BaCdOPo (P6₃mc) by HSE06 → a-axis lattice constant 4.490 Å, cell parameter along the c axis 13.60 Å, density ρ 6.641 g/cm3, average nearest-neighbor distance 2.449 Å, shortest interatomic distance 2.127 Å
Mg₄RhCu₃ intermetallic (P4/mmm), Fe_Rh, 1 in 4 by r²SCAN → a-axis lattice constant 4.376 Å, cell parameter along the c axis 6.317 Å, average of the 8 shortest interatomic distances from the doping site 2.726 Å, volumetric strain based on volume per atom 0.574 %
MgHg₂Zn₂Te₅ (magnesium mercury zinc telluride) (I4̄m2) by HSE06 → a-axis lattice constant 4.506 Å, cell parameter along the c axis 31.96 Å, density ρ 6.114 g/cm3, average nearest-neighbor distance 2.738 Å, shortest interatomic distance 2.685 Å
Ta3W4N7 (P-6m2), C substituting for N (site 4 of 4), 14.3% C by r²SCAN → a-axis lattice constant 2.905 Å, cell parameter along the c axis 20.07 Å, average of the 6 shortest interatomic distances from the doping site 2.200 Å, volumetric strain based on volume per atom 0.480 %
Mo3Ir (Pm-3n), Sn substituting for Ir, 1 in 8 by r²SCAN → a-axis lattice constant 4.983 Å, average of the 12 shortest interatomic distances from the doping site 2.820 Å, volumetric strain based on volume per atom 0.955 %
In3Ga2As2Sb3 (R3m), Te substituting for As (next to 4 In), 1 in 8 by r²SCAN → a-axis lattice constant 4.433 Å, average of the 4 shortest interatomic distances from the doping site 2.915 Å, volumetric strain based on volume per atom 2.036 %
GaAl₂N₂P (P1), Ge_Al (site 3 of 4), 1 in 8 by r²SCAN → a-axis lattice constant 3.396 Å, unit cell dimension b 5.504 Å, cell parameter along the c axis 9.068 Å, average of the 3 shortest interatomic distances from the doping site 2.114 Å, volumetric strain based on volume per atom 1.744 %
Zr2Ni2Ag (P4/mbm) by r²SCAN → a-axis lattice constant 7.097 Å, cell parameter along the c axis 3.269 Å, density ρ 8.223 g/cm3, average nearest-neighbor distance 2.614 Å, shortest interatomic distance 2.509 Å
Y₂Pt₃AuGa₄ intermetallic (P4̄m2) by r²SCAN → a-axis lattice constant 4.216 Å, cell parameter along the c axis 10.51 Å
HfZr₇N₈ (hafnium zirconium nitride) (P6̄m2), C_N (site 2 of 4), 4.17% C by r²SCAN → a-axis lattice constant 3.185 Å, cell parameter along the c axis 21.93 Å, average of the 6 shortest interatomic distances from the doping site 2.291 Å, volumetric strain based on volume per atom 0.336 %
Mn2FeAs (F-43m) by GGA-PBEsol → a-axis lattice constant 5.637 Å, density ρ 8.925 g/cm3, average nearest-neighbor distance 2.441 Å, average distance between Fe and its 8 nearest neighbours 2.441 Å
Zn6SeTe5 (Cm), Au substituting for Zn (site 3 of 6), 1 in 18 by r²SCAN → a-axis lattice constant 15.89 Å, unit cell dimension b 4.243 Å, cell parameter along the c axis 10.22 Å, average of the 4 shortest interatomic distances from the doping site 2.679 Å, volumetric strain based on volume per atom 0.231 %
Ti2AlC MAX phase (P63/mmc) by r²SCAN → a-axis lattice constant 3.056 Å, cell parameter along the c axis 13.73 Å, density ρ 4.029 g/cm3, average nearest-neighbor distance 2.300 Å, average distance between C and its 6 nearest neighbours 2.105 Å; vs experiment: a = 3.062, c = 13.668 Å (X-ray diffraction refinement), density = 4.1 g/cm³ (211 MAX phase)
Na3Ca3InP4 (P63mc), Al substituting for In, 1 in 4 by r²SCAN → a-axis lattice constant 9.307 Å, cell parameter along the c axis 7.082 Å, average of the 4 shortest interatomic distances from the doping site 2.392 Å, volumetric strain based on volume per atom -1.317 %
Y2Pt9Sb (P4/mmm), As substituting for Sb, 1 in 4 by r²SCAN → a-axis lattice constant 4.077 Å, cell parameter along the c axis 12.26 Å, average of the 12 shortest interatomic distances from the doping site 2.894 Å, volumetric strain based on volume per atom 0.047 %
Pb₃SnSSe₃ (Pmm2), Cl_Se (site 2 of 3), 1 in 12 by r²SCAN (remark: doubtful: the cells may differ in a second way, such as a distortion that only some of them made, so their differences needn't come from the stated change) → a-axis lattice constant 4.364 Å, unit cell dimension b 6.115 Å, cell parameter along the c axis 8.640 Å, volumetric strain based on volume per atom 0.452 %